r²SCAN predicts that AlB5N4Sb2 [Cm] has a volume of 14 Å³ per atom.
GGA-PBEsol predicts that MgGa2S2Se2 [C2] has a density of 3.930 g/cm³, a mean distance to the nearest neighbour of 2.348 Å, a lattice constant a of 7.832 Å, a lattice constant b of 10.40 Å, a lattice constant c of 5.526 Å and a β of the conventional cell of 133.6 °.
r2SCAN+rVV10 predicts that SnAsBr [P3m1] has a lattice constant a of 3.986 Å, a lattice constant c of 6.202 Å, a density of 5.323 g/cm³ and a mean distance to the nearest neighbour of 2.760 Å.
rigid-ion Morse (force field) gives rutile germanium dioxide (+1% uniaxial strain along [001]) an energy relative to the unstrained cell of 1.330 meV/atom and a uniaxial stress, positive in tension of 4.495 GPa.
LDA gives Al3InP4 [P-43m] a calculated band gap of 1.7 eV.
Measurements on ZnTe (zincblende, F-43m) find a band gap of 2.3 eV. r2SCANh gives ZnTe [P63mc] a calculated smallest direct gap of 2.531 eV.
In the lab, Na (bcc, Im-3m) shows a bulk modulus of 6.4 GPa. MACE-MPA-0 (machine-learned potential) gives hexagonal close-packed sodium a bulk modulus of 8 GPa.
As measured, unstrained AgNO3 (Pbca) has a density of 4.35 g/cm³ (298 K). As measured, unstrained AgNO3 (R3c) has a = 5.16, c = 16.58 Å (diffraction structure determination). GGA-PBEsol gives AgNO3 [R3c] (-2% uniaxial strain along [0001]) a lattice constant a of 5.125 Å, a lattice constant c of 16.62 Å, a density of 4.477 g/cm³, a mean distance to the nearest neighbour of 1.491 Å, a shortest distance from N to its first shell of neighbours of 1.263 Å and a longest distance from N to its first shell of neighbours of 1.263 Å.
Experimentally, ScAlO3 (Pnma) at ambient pressure has a volume of 9.30 Å³/atom (283 K, diffraction). GGA-PBEsol gives scandium aluminate (ScAlO3) [R32] (at 2 GPa) a volume of 10 Å³ per atom.
PBE+D3(BJ) gives In2GaAlP4 [P1] (P1 order with 50% unlike pairs) an energy relative to the Cm order with 46% unlike pairs of -9.186 meV/atom.
PET-MAD-S 1.6 (machine-learned potential) gives TaNbO5 [Pmn2_1] (+1.6% biaxial strain in the (001) plane) a volume of 14 Å³ per atom.
As measured, SnTe (Fm-3m) has a volume of 31.11 Å³/atom (diffraction). GGA-PBEsol gives rock-salt tin telluride a volume of 31 Å³ per atom.
PBE+U gives Cu6FeO4 [P4_2/nmc] a volume of 12 Å³ per atom.
r2SCAN+rVV10 gives HfSi4C3Ge2 [R3m] a formation energy of 0.0 eV per atom.
GGA-PBE gives dinickel boride (Ni2B) [I4/mcm] (+2% biaxial strain in the (100) plane) (remark: doubtful) a strain normal to the (100) plane of -1.743 %.
GGA-PBEsol gives an atomically thin sheet of ZrPtS2Se2 (remark: doubtful) an electron affinity of 5.2 eV.
optB88-vdW gives orthorhombic calcium chloride [Pnnm] a lowest optical phonon at the zone centre (negative if imaginary) of 64.79 cm⁻¹.
HSE predicts that Ca2ZrVO6 [P4/mmm] (remark: doubtful) has a largest spin moment on one atom of 0.765 μB.
PET-OMAD-S (machine-learned potential) predicts that In4NSb3 [Amm2] has a volume of 29 Å³ per atom.
r²SCAN gives HfMn3Fe3SiGe5 [P2] (-0.8% biaxial strain in the (100) plane) a net magnetic moment of 1.0 μB per atom.
optB88-vdW gives HfTiS4 [P-3m1] (+2.4% uniaxial strain along [0001], other dimensions held) a calculated band gap of 0.4 eV.
r²SCAN predicts that TaGeSi [I4mm] (+2% uniaxial strain along [110]) has a volume of 16 Å³ per atom.
optB88-vdW predicts that Cd3Al5 [P2/m] has a density of states within about 0.2 eV of the Fermi level of 0.365 states/eV per atom.
GGA-PBEsol predicts that MgZn4O5 [I-4m2] (+3% biaxial strain in the (110) plane) has a strain normal to the (110) plane of -4.791 %.
GGA-PBE predicts that HfTi3O8 [Immm] (+1.2% biaxial strain in the (001) plane) has a hole mass (harmonic mean over directions) of 2.505 m_e, an energy relative to the unstrained cell of 5.290 meV/atom and a mean in-plane stress, positive in tension of 6.534 GPa.
GGA-PBEsol gives Hf6FeTeS [P-6] a calculated band gap of 0.0 eV.
GGA-PBE predicts that Ru3HgC [Pm-3m] (-1% uniaxial strain along [110]) has a density of 12.46 g/cm³, a mean distance to the nearest neighbour of 2.212 Å, a shortest distance from C to its first shell of neighbours of 2.046 Å, a longest distance from C to its first shell of neighbours of 2.054 Å and a mean transverse strain of 0.323 %.
GGA-PBE predicts that CdZnSi [P-6m2] (at 4 GPa) (remark: doubtful) has a longest distance from Si to its first shell of neighbours of 2.489 Å.
GGA-PBEsol predicts that MgFeCr4O8 [Imm2] (+1.5% uniaxial strain along [100]) has a largest spin moment on one atom of 3.140 μB.
GGA-PBEsol predicts that Si8CGe7 [Amm2] has a volume of 20 Å³ per atom.
rev-vdW-DF2 predicts that GeNbCSn [R3m] has a formation energy of 0.4 eV per atom.
SevenNet-l3i5 (machine-learned potential) gives PtPdNi2Si4 [Pm] a volume of 14 Å³ per atom.